Calculated properties

[r²SCAN] cobalt selenide CoSe, Te-on-Se substitution (Te_Se) in a sheet, substitution level 1/18: a-axis length = 3.717 Å, out-of-plane distance between the outermost atoms = 3.287 Å, mean dopant–neighbour distance over the 4 closest atoms = 2.457 Å, per-atom area change ΔA/A0 = 0.563 %
[r²SCAN] InAu3Sn (Pmmn): a-axis length = 3.908 Å, b = 5.595 Å, unit-cell parameter c = 9.769 Å, mass density = 12.82 g/cm^3, avg. NN distance rNN = 2.793 Å, minimum nearest-neighbour distance = 2.775 Å
[rev-vdW-DF2] ThNI (P4/nmm): a-axis length = 4.108 Å, unit-cell parameter c = 9.211 Å, mass density = 7.967 g/cm^3, avg. NN distance rNN = 2.735 Å, mean Th–neighbor distance (4 nearest neighbors) = 2.350 Å [measured: a = 4.107, c = 9.242 Å]
[r²SCAN] Pt3Al (P4/mbm), Na substituting for Al, 1 in 8: a-axis length = 5.516 Å, unit-cell parameter c = 7.778 Å, mean dopant–neighbour distance over the 10 closest atoms = 2.805 Å, volume change per atom = 0.322 %